compound & space group & case & functional & remark & result & experimental value \\
\hline
InSe & C2/m & -1.5% biaxial strain in the (100) plane & PET-MAD-S 1.6+D3(BJ) (machine-learned potential) & doubtful: it relaxed to a cell whose proportions differ from the given one's by over 8% & volume 26.2 Å^3/atom & - \\
MgAuNb & P63/mmc & - & MS1 & - & ΔH_f -0.19 eV per atom & - \\
AlSc3N4 & P2/m & - & DFT (PBEsol) & - & volume 10.6 Å^3/atom & - \\
C2H5N11O2 & P-1 & at 3 GPa & rVV10 & doubtful & CBM effective mass 7.58 m₀ & - \\
HgPbBaO2Br2 & Cm & - & vdW-DF-C09 & - & CBM effective mass 0.67 m₀ & - \\
SiHBr3 & P63 & - & r2SCAN+D3(BJ) & - & theoretical density 3.001 g/cc; avg. NN distance r_NN 1.907 angstrom; lattice constant a 7.098 angstrom; c lattice constant 6.818 angstrom; mean radius of the first coordination shell around the silicon site 1.464 angstrom & - \\
LuLa5As6 & C2/m & - & DFT (r2SCAN) & - & theoretical density 6.378 g/cc; avg. NN distance r_NN 3.007 angstrom; lattice constant a 7.493 angstrom; lattice parameter b 12.98 angstrom; c lattice constant 7.493 angstrom; interaxial angle β in the conventional cell 109.5 degrees & - \\
AlAg4Sc5 & P4/mmm & - & hybrid DFT (HSE06) & - & density of states within about 0.2 eV of the Fermi energy 0.529 states/eV per atom & - \\
AlGa6AsSb6 & R3m & +2% biaxial strain in the (0001) plane & DFT (PBEsol) & - & volume 28.7 Å^3/atom & - \\
C7H5Br2NO2 & P-1 & +1% uniaxial strain along [010] & HSE06+D3(BJ) & - & calculated E_g 3.68 eV & - \\
AgRh2 & P-3m1 & on the lattice of Rh2Pd & vdW-DF2 & - & density of states within about 0.2 eV of the Fermi energy 1.136 states/eV per atom; mean Fermi velocity ⟨v_F⟩ 3.778 10⁵ m/s & - \\
Al4As3N & Pm-3m & - & DFT (r2SCAN) & - & theoretical density 4.517 g/cc; avg. NN distance r_NN 2.516 angstrom; lattice constant a 5.032 angstrom; average nearest-neighbor distance at the 6-coordinate Al site 2.516 angstrom & - \\
Ag3TeSe4 & Pm-3m & C2/m order with 50% unlike pairs & DFT (PBEsol) & - & volume 21.2 Å^3/atom & - \\
ZrHf2S4Se2 & P-3m1 & - & revPBE0 & - & calculated minimum direct band gap 2.428 eV & - \\
NbTa3O6 & P-1 & - & DFT (r2SCAN) & doubtful & CBM effective mass 2.25 m₀ & - \\
CsLiTeBr4Cl2 & C2 & - & vdW-DF-cx & - & calculated minimum direct band gap 2.737 eV & - \\
Co3ZrTi2 & P4/mmm & - & MACE-MPA-0 (machine-learned potential) & - & lowest optical phonon frequency at Γ (imaginary shown as negative) 70.72 cm^-1 & - \\
SnClI & Pnma & - & r2SCAN+rVV10 & - & lattice constant a 8.525 angstrom; lattice parameter b 4.387 angstrom; c lattice constant 10.14 angstrom; theoretical density 4.920 g/cc; avg. NN distance r_NN 2.772 angstrom; shortest center-to-vertex distance in the Sn coordination polyhedron 2.619 angstrom & a = 8.42, b = 4.43, c = 10.04 Å (X-ray diffraction, on the paper's own axes) \\
Ag4Pd4La3 & Immm & - & SevenNet-0 (machine-learned potential) & without LO-TO splitting & ω_max(Γ) 177 cm^-1 & - \\
In2B2PAs3 & Cm & -1.5% biaxial strain in the (010) plane & PET-OMAD-S (machine-learned potential) & - & volume 19.1 Å^3/atom & - \\
Al2Cr4SiC & P-6m2 & at 6 GPa & DFT (r2SCAN) & doubtful & volume 11.8 Å^3/atom & - \\
Al3Rh5 & Cmmm & - & DFT (r2SCAN) & - & density of states within about 0.2 eV of the Fermi energy 0.533 states/eV per atom & - \\
C18H8N4O2 & C2/m & - & r2SCAN+D3(BJ) & doubtful & CBM effective mass 1.46 m₀ & - \\
Al4Ga3PdCa2 & P-4m2 & - & WC & - & volume 19.5 Å^3/atom & - \\